First-principles data

HSE06+D3(BJ) gives a neutral Vac(Se) center (site 3 of 3) in WMoSSe3 in P-6m2 (simulation box of 36 atoms) a calculated widest gap near the Fermi level of 0.820 eV and a calculated gap between filled and empty levels of 0.820 eV. HSE predicts that MgPb3Sn2Se6 in P3m1 has a calculated widest gap near the Fermi level of 0.304 eV and a calculated gap between filled and empty levels of 0.304 eV. r²SCAN predicts that a neutral Vac(F) center (site 2 of 2) in CsRb2BiF6 in R3 (simulation box of 40 atoms) has a calculated widest gap near the Fermi level of 2.879 eV and a calculated gap between filled and empty levels of 1.285 eV. HSE predicts that an Al(Zn) center in Sr2ZnO3 in C2/c (1 of 4 replaced) has a calculated widest gap near the Fermi level of 3.434 eV and a calculated gap between filled and empty levels of 0.000 eV. DD-RSH-CAM predicts that a Hf(Ni) center in spinel Ni2GeO4 (1 of 8 replaced) (remark: doubtful: the moment doesn't fit the electron count, so bands are partly filled on this k-mesh) has a calculated widest gap near the Fermi level of 3.661 eV, a calculated gap between filled and empty levels of 0.000 eV, a net spin moment of the cell of 13.5 μB and a largest spin moment on one atom of 1.842 μB. TASK gives a neutral Xe(i) center in LaBi2O4I in P4/mmm (simulation box of 32 atoms) a calculated widest gap near the Fermi level of 0.833 eV and a calculated gap between filled and empty levels of 0.833 eV. HSE predicts that Se substituting for S (site 1 of 3) in La3MnGaS7 in P63 (1 in 14) (remark: not the ground state) has a calculated widest gap near the Fermi level of 2.700 eV, a calculated gap between filled and empty levels of 2.700 eV, a net spin moment of the cell of 10 μB and a largest spin moment on one atom of 4.507 μB. As measured, undoped AlAs (F-43m) has a band gap of 2.16 eV (298 K). r²SCAN gives a Si(As) center in AlAs in P4_2/mnm (1 of 16 replaced) a calculated widest gap near the Fermi level of 1.501 eV and a calculated gap between filled and empty levels of 0.000 eV. DFT-LDA gives a Sb(C) center in AcCN2F in P2_1/m (1 of 6 replaced) (remark: doubtful) a calculated widest gap near the Fermi level of 1.470 eV. As measured, undoped InGaS3 (P61) has a band gap of 2.73 eV (imaging spectroscopic ellipsometry). HSE gives a Nb(In) center in InGaS3 in P6_1 (1 of 6 replaced) a calculated widest gap near the Fermi level of 1.516 eV, a calculated gap between filled and empty levels of 1.516 eV, a net spin moment of the cell of 2 μB and a largest spin moment on one atom of 1.276 μB. SCAN+rVV10 predicts that RbKI2O6 in Pm has a calculated widest gap near the Fermi level of 3.079 eV and a calculated gap between filled and empty levels of 3.079 eV. HSE gives a neutral Cs vacancy in CsKIn2I4 in P2/m (32-atom cell) a calculated widest gap near the Fermi level of 1.658 eV, a calculated gap between filled and empty levels of 0.738 eV, a net spin moment of the cell of 1 μB and a largest spin moment on one atom of 0.363 μB. HSE predicts that a Ge(Bi) center in Cs2LaBiSe4 in P2/m (1 of 4 replaced) has a calculated widest gap near the Fermi level of 1.401 eV, a calculated gap between filled and empty levels of 0.470 eV, a net spin moment of the cell of 1 μB and a largest spin moment on one atom of 0.151 μB. HSE gives a Si(Ga) center in In2GaAlSb4 in P-4m2 (1 of 4 replaced) a calculated widest gap near the Fermi level of 0.360 eV and a calculated gap between filled and empty levels of 0.000 eV. DSH gives CsNbP2O8 in C2/m a calculated widest gap near the Fermi level of 6.371 eV and a calculated gap between filled and empty levels of 6.371 eV. r2SCAN+SOC gives Sn substituting for Sc (site 3 of 4) in YSc4AlN6 in P3m1 (8.33% Sn) a calculated widest gap near the Fermi level of 0.658 eV and a calculated gap between filled and empty levels of 0.000 eV. HSE predicts that a P(Se) center (site 2 of 2) in Ge6S3Se2Te in Cm (1 of 6 replaced) has a calculated widest gap near the Fermi level of 0.274 eV and a calculated gap between filled and empty levels of 0.000 eV. GGA-PBEsol gives an Al(Hg) center in CdHgZn2Se4 in Pm (1 of 4 replaced) a calculated widest gap near the Fermi level of 0.435 eV and a calculated gap between filled and empty levels of 0.000 eV. PBE0 gives AuTlS2 in P4/mbm a calculated widest gap near the Fermi level of 1.247 eV and a calculated gap between filled and empty levels of 1.247 eV. DD-RSH-CAM gives a neutral Mn(Ca) center in CaMnF6 in R-3 (simulation box of 32 atoms) a calculated widest gap near the Fermi level of 3.707 eV, a calculated gap between filled and empty levels of 3.707 eV, a net spin moment of the cell of 17 μB and a largest spin moment on one atom of 4.379 μB. TM predicts that Au4Hf2ZrSn4 in Fmm2 has a calculated widest gap near the Fermi level of 0.316 eV and a calculated gap between filled and empty levels of 0.316 eV. HISS gives ordered In0.625Al0.375As in Pm a calculated widest gap near the Fermi level of 1.486 eV and a calculated gap between filled and empty levels of 1.486 eV. LAK predicts that calcite-type FeBO3 in R-3c has a calculated widest gap near the Fermi level of 2.063 eV and a calculated gap between filled and empty levels of 2.063 eV. DD-r2SCANH gives a Br(S) center (site 2 of 4) in Hf3SnS4Se4 in P3m1 (1 of 12 replaced) a calculated widest gap near the Fermi level of 1.009 eV and a calculated gap between filled and empty levels of 0.000 eV. mBJ predicts that a Ga(Mg) center in Mg2C in Fm-3m (1 of 16 replaced) has a calculated widest gap near the Fermi level of 1.435 eV and a calculated gap between filled and empty levels of 0.000 eV. GGA-PBEsol gives Ga4Al3As7 in R3 a calculated widest gap near the Fermi level of 1.060 eV and a calculated gap between filled and empty levels of 1.060 eV. HSE gives Mg3Nb6O11 in P-3m1 a calculated widest gap near the Fermi level of 1.253 eV and a calculated gap between filled and empty levels of 1.253 eV. HSE gives a neutral O vacancy (next to 3 In and 2 Sc) in ScIn2GaO6 in Cm (30-atom cell) a calculated widest gap near the Fermi level of 2.312 eV and a calculated gap between filled and empty levels of 2.312 eV. r²SCAN predicts that a neutral Vac(Pb) center (site 1 of 8) in ordered PbS0.625Se0.375 in Pm (simulation box of 32 atoms) has a calculated widest gap near the Fermi level of 0.740 eV and a calculated gap between filled and empty levels of 0.000 eV. DD-r2SCANH gives a P(Te) center in CsHg2GaTe4 in I222 (1 of 16 replaced) a calculated widest gap near the Fermi level of 1.873 eV, a calculated gap between filled and empty levels of 1.873 eV, a net spin moment of the cell of 1 μB and a largest spin moment on one atom of 0.368 μB. Measurements on undoped TaNO (P21/c) find a band gap of 2.5 eV (approximate value). DFT-LDA gives a Ca(Ta) center in β-TaNO (1 of 8 replaced) (remark: doubtful: the cells may be in different spin or electronic states, so their differences needn't come from the stated change) a calculated widest gap near the Fermi level of 1.275 eV and a calculated gap between filled and empty levels of 0.000 eV. HSE predicts that a Lu(Ba) center in BaCuP2O7 in P-1 (1 of 4 replaced) (remark: doubtful) has a calculated widest gap near the Fermi level of 2.395 eV.